Simulation summary

Formula, Space group, Case, measured, Functional, Atomic volume [Å³ per atom]
BeSe, P4/nmm, -, -, r2SCAN+D3(BJ), 18.4
trigonal AlPbO3, "P-31m, #162", +0.5% [11-20] uniaxial strain, -, DFT (PBEsol), 15.0
tetragonal MgScAuPt, "P4mm, #99", -, -, DFT (PBEsol), 17.4
RbScCdBr6, P312, -, -, DFT (PBEsol), 35.5
monoclinic Sr2SiF8, "C2/m, #12", +3% [001] uniaxial strain, -, DFT (LDA), 13.6
tetragonal Ta2CrIr, "P4/mmm, #123", -, -, BLYP, 16.1
Ti3Mo2, I4/mmm, -, -, PET-OMAD-S (machine-learned potential), 15.6
ScHfP2, I41/amd, -, -, DFT (r2SCAN), 18.2
trigonal GeSi3, "P3m1, #156", -, -, DFT (r2SCAN), 20.7
tetragonal Sc2Zr2Ag, "I4/mmm, #139", -, -, SevenNet-0 (machine-learned potential), 22.6
L12 ScRh3, -, -, volume = 14.83 Å³/atom (diffraction), DFT (r2SCAN), 14.8
HgZnSn2Sb4, I-4, -, -, GAM, 36.6
monoclinic Ti6C5, "C2/m, #12", -, -, DFT (PBEsol), 10.8
cubic VCoSi, "F-43m, #216", under biaxial strain of +0.8% in the (001) plane, "unstrained VCoSi (Pnma): volume = 12.23 Å³/atom (293 K, diffraction)", DFT (LDA), 12.6
ZrFeCo4, F-43m, -, -, EAM (force field), 12.6
monoclinic NaRbBi2Te4, "C2, #5", -, -, SevenNet-0 (machine-learned potential), 40.3
tetragonal Ca2Ir2GaSi, "P4mm, #99", -, -, DFT (PBEsol), 20.0
EuMn2Sb2, P3m1, -, EuMn2Sb2 (P-3m1): volume = 27.71 Å³/atom (diffraction), hybrid DFT (HSE06), 28.5
Sr4Ga2Al, R-3m, -, -, hybrid DFT (HSE06), 34.3
trigonal Ge2O, "P-3m1, #164", -, -, DFT (r2SCAN), 14.9
orthorhombic Ga5PAs3Sb, "Imm2, #44", -, -, DFT (r2SCAN), 23.4
tetragonal Sr2HfSe4, "I4/mmm, #139", -, -, DFT (PBEsol), 28.6
tetragonal Ti2VCu, "P4_2/mmc, #131", -, -, DFT (PBEsol), 14.0
monoclinic Fr4K2IBr5, "Cm, #8", -, -, r2SCAN+D3(BJ), 46.5
MnP-type WP, Pnma, -, volume = 14.39 Å³/atom (diffraction), DFT (LDA), 14.1
cubic YbCo2, "Fd-3m, #227", under biaxial strain of +3% in the (001) plane, unstrained YbCo2 (Fd-3m): volume = 15.04 Å³/atom (diffraction), DFT (r2SCAN), 15.1
trigonal Ga3Al3Sb4As2, "P3m1, #156", -, -, DFT (r2SCAN), 26.9
trigonal Ge5Si2C, "P3m1, #156", -0.75% [11-20] uniaxial strain, -, DFT (r2SCAN), 19.2
monoclinic Cs2SrGe2Se2S2, "C2/m, #12", -, -, DFT (r2SCAN), 31.5
tetragonal PdGa2, "I4/mcm, #140", -, -, DFT (PBEsol), 16.1
tetragonal Ti6ReMoNi4, "I4/mmm, #139", -, -, optB88-vdW, 14.2
Sn2PbTe3, P6322, -, -, LAK, 36.5